rhombohedral Sn2AsS (No. 166) (compare: mixture) was studied in DFT-PBE, where its DFT-PBE atomic volume equals 24.50 Å³ per atom and its formation energy ΔEf at the Perdew–Burke–Ernzerhof level equals -0.186 eV/atom.
hexagonal BaMo3Te3 (No. 176) (compare: mixture) was studied in DFT-PBE, where its DFT-PBE atomic volume equals 26.51 Å³ per atom and its formation energy ΔEf at the Perdew–Burke–Ernzerhof level equals -0.595 eV/atom.
Within DFT-PBE, Ti3O4 (I4/mmm) (compare: mixture) is found to have a DFT-PBE atomic volume of 10.09 Å³ per atom and a formation energy ΔEf at the Perdew–Burke–Ernzerhof level of -2.764 eV/atom.
Within DFT-PBE, tetragonal TaBe2B2 (No. 139) (compare: mixture) is found to have a DFT-PBE atomic volume of 8.66 Å³ per atom and a formation energy ΔEf at the Perdew–Burke–Ernzerhof level of -0.407 eV/atom.
hexagonal NbNi5Ga4 (No. 194) (compare: mixture) was studied in DFT-PBE, where its DFT-PBE atomic volume equals 12.98 Å³ per atom and its formation energy ΔEf at the Perdew–Burke–Ernzerhof level equals -0.362 eV/atom.
orthorhombic MgTeO4 (No. 65) (compare: structure) was studied in DFT-PBE, where its DFT-PBE atomic volume equals 11.63 Å³ per atom and its formation energy ΔEf at the Perdew–Burke–Ernzerhof level equals -1.541 eV/atom.
LiBF4 (I41/amd) (compare: structure) was studied in DFT-PBE, where its DFT-PBE atomic volume equals 10.82 Å³ per atom and its formation energy ΔEf at the Perdew–Burke–Ernzerhof level equals -2.909 eV/atom. Measurements on LiBF4 (P3121) find a volume of 12.67 Å³/atom (200 K, diffraction) and a formation enthalpy of -1843 kJ/mol (298.15 K, National Bureau of Standards critical evaluation of thermochemical measurements).
FeSi-type PtGa (compare: structure) was studied in DFT-PBE, where its DFT-PBE atomic volume equals 15.36 Å³ per atom and its formation energy ΔEf at the Perdew–Burke–Ernzerhof level equals -0.624 eV/atom. In experiments on it, the formation enthalpy is -115 kJ/mol, or -0.594 eV per atom (give or take 0.024, by direct synthesis calorimetry).
Within DFT-PBE, hexagonal BaSn3 (No. 194) (compare: mixture) is found to have a DFT-PBE atomic volume of 32.41 Å³ per atom and a formation energy ΔEf at the Perdew–Burke–Ernzerhof level of -0.474 eV/atom. Experimentally, BaSn3 (P63/mmc) has a volume of 30.93 Å³/atom (120 K, diffraction) and a formation enthalpy of -194.6 kJ/mol.
AlAsO4 (Cmmm) (compare: structure) was studied in DFT-PBE, where its DFT-PBE atomic volume equals 9.32 Å³ per atom and its formation energy ΔEf at the Perdew–Burke–Ernzerhof level equals -1.908 eV/atom. Measurements on AlAsO4 (P3121) find a volume of 13.61 Å³/atom (173 K, diffraction) and a formation enthalpy of -1431.1 kJ/mol, or -2.4721 eV/atom (298.15 K).
tetragonal NbBe2B2 (No. 139) (compare: mixture) was studied in DFT-PBE, where its DFT-PBE atomic volume equals 8.69 Å³ per atom and its formation energy ΔEf at the Perdew–Burke–Ernzerhof level equals -0.438 eV/atom.
cubic PdHgPb (No. 216) (compare: mixture) was studied in DFT-PBE, where its DFT-PBE atomic volume equals 24.58 Å³ per atom and its formation energy ΔEf at the Perdew–Burke–Ernzerhof level equals -0.149 eV/atom.
rhombohedral NaCo(CO3)2 (No. 148) (compare: mixture) was studied in DFT-PBE, where its DFT-PBE atomic volume equals 10.13 Å³ per atom and its formation energy ΔEf at the Perdew–Burke–Ernzerhof level equals -1.373 eV/atom.
Within DFT-PBE, tetragonal LuMg2Ga2 (No. 139) (compare: mixture) is found to have a DFT-PBE atomic volume of 21.04 Å³ per atom and a formation energy ΔEf at the Perdew–Burke–Ernzerhof level of -0.295 eV/atom.
trigonal NaCaScF6 (No. 143) (compare: mixture) was studied in DFT-PBE, where its DFT-PBE atomic volume equals 11.70 Å³ per atom and its formation energy ΔEf at the Perdew–Burke–Ernzerhof level equals -3.613 eV/atom.
Within DFT-PBE, tetragonal Na2AlSi (No. 129) (compare: mixture) is found to have a DFT-PBE atomic volume of 25.06 Å³ per atom and a formation energy ΔEf at the Perdew–Burke–Ernzerhof level of -0.052 eV/atom.
Mn2NH (P4/mmm) (compare: elements) was studied in DFT-PBE, where its DFT-PBE atomic volume equals 7.92 Å³ per atom, its formation energy ΔEf at the Perdew–Burke–Ernzerhof level equals -0.171 eV/atom and its maximum atomic magnetic moment (PBE) equals 2.28 Bohr magnetons.
Within DFT-PBE, orthorhombic LiCa2Pd2 (No. 71) (compare: mixture) is found to have a DFT-PBE atomic volume of 21.91 Å³ per atom and a formation energy ΔEf at the Perdew–Burke–Ernzerhof level of -0.612 eV/atom.
tetragonal CaBeGe (No. 129) (compare: mixture) was studied in DFT-PBE, where its DFT-PBE atomic volume equals 18.79 Å³ per atom and its formation energy ΔEf at the Perdew–Burke–Ernzerhof level equals -0.377 eV/atom.